Simulation summary

- zinc-blende HgSe (space group F-43m), Li substituting for Hg, 1 in 16: DFT-PBEsol computed gap between filled and empty levels 0.000 eV
- AgAl3AsPTe2 (space group I212121): TPSS computed band gap 0.75 eV
- orthorhombic MoCS (space group Cmc21), (010) surface plane, slab thickness = 10.1 Å: DFT-PBEsol density of states within about 0.2 eV of the Fermi level 0.319 states/eV per atom
- monoclinic GaPt2Si (space group P21/m), (001) surface plane, slab thickness = 6.2 Å: hybrid DFT (HSE06) (remark: doubtful: it includes the strain energy of another functional's geometry) surface energy 1.35 J/m2
- FeRhPd (space group P4/nmm), (100) surface, 4.0 Å film: hybrid DFT (HSE06) (remark: doubtful: it includes the strain energy of another functional's geometry) surface energy 1.88 J/m2
- monoclinic wolframite NbScO4, Bi replacing Nb, 1 in every 4 substituted: r²SCAN+D3(BJ)-ATM computed widest gap near the Fermi level 2.790 eV, computed gap between filled and empty levels 2.790 eV; vs observed: undoped NbScO4 (monoclinic wolframite-type, P2/c): band gap = 4.8 eV (powder, UV-vis diffuse reflectance)
- orthorhombic SnSrS2 (space group Pmn21), (100) surface plane, slab thickness = 10.4 Å: SevenNet-l3i5 (machine-learned potential) surface energy 0.53 J/m2
- ScRhGa5 (space group P4/mmm), neutral Rh vacancy, 28-atom cell: hybrid DFT (HSE06) density of states within about 0.4 eV of the Fermi level 0.281 states/eV per atom
- monoclinic In2Zn2PNO2 (space group Pm): SevenNet-l3i5 (machine-learned potential) shear modulus (Hill average) 29.14 GPa, Young's modulus (Hill average) 79.03 GPa, highest zone-centre vibration of the computed cell 472.6 cm⁻¹, energy of mixing from ZnInNO and ZnInPO in the Pmc21 structure 49.93 meV/atom, Poisson's ratio (Hill average) 0.356, longitudinal speed of sound in a polycrystal 4.829 km/s
- CuNi3Sn2Sb (space group Cm), (010) surface, 8.0 Å film: BEEF-vdW computed band gap 0.00 eV
- post-perovskite IrCaO3, (110) surface plane, slab thickness = 12.1 Å: hybrid DFT (HSE06) (remark: doubtful: it includes the strain energy of another functional's geometry) surface energy 1.60 J/m2
- ZnRh5, (101) slab, ~10 Å thick ({331} of the parent cubic lattice), outermost Rh replaced by Ir: hybrid DFT (HSE06) density of states within about 0.2 eV of the Fermi level 0.799 states/eV per atom